Calculated properties

At the r2SCAN level, AuBa2Sr2 (P4/mmm) shows a mean atomic volume of 51.4 Å3/atom.
At the r2SCAN level, Pd3Ag5Au2 (P-1) shows a mean atomic volume of 16.5 Å3/atom.
According to r2SCAN+U, Cu5Mn2O10 (P-1) has a mean atomic volume of 11.7 Å3/atom.
At the r2SCAN+U level, Mn5O15Y4Zr (P1) shows a mean atomic volume of 12.4 Å3/atom.
At the r2SCAN+rVV10 level, Na3Ag3Sb2 (R-3m) shows a mean atomic volume of 25.3 Å3/atom.
According to r2SCAN, K2O7Pb2Ti2 (P-3) has a mean atomic volume of 18.8 Å3/atom.
According to r2SCAN+rVV10, Cl8MgPbSn2 (P2/m) has a mean atomic volume of 28.1 Å3/atom.
According to r2SCAN, GdAg3P2S8 (C2/c) has a mean atomic volume of 22.4 Å3/atom.
In the lab, Gd3P4Pd7 (C2/m) shows a volume of 16.67 Å³/atom (293 K, diffraction). According to r2SCAN, Gd3P4Pd7 (C2/m) has a mean atomic volume of 16.9 Å3/atom.
According to r2SCAN, CuF6K2Rb (P2_1/c) has a mean atomic volume of 16.9 Å3/atom.
According to r2SCAN, AsTi2 (I4/mmm) has a mean atomic volume of 15.9 Å3/atom.
At the r2SCAN level, BiCa8Sn2 (C2/m) shows a mean atomic volume of 34.8 Å3/atom.
At the r2SCAN level, Ga4IrRh3 (P4/mmm) shows a mean atomic volume of 13.6 Å3/atom.
According to r2SCAN, CuGa3Zr3 (C2/m) has a mean atomic volume of 18.0 Å3/atom.
Experimentally, Sr4Fe4O11 (Cmmm) has a volume of 12.17 Å³/atom (diffraction). According to r2SCAN+U, Sr4Fe4O11 (Pnnm) has a mean atomic volume of 12.3 Å3/atom.
According to r2SCAN, CuS4Y2 (P2_1/m) has a mean atomic volume of 19.6 Å3/atom.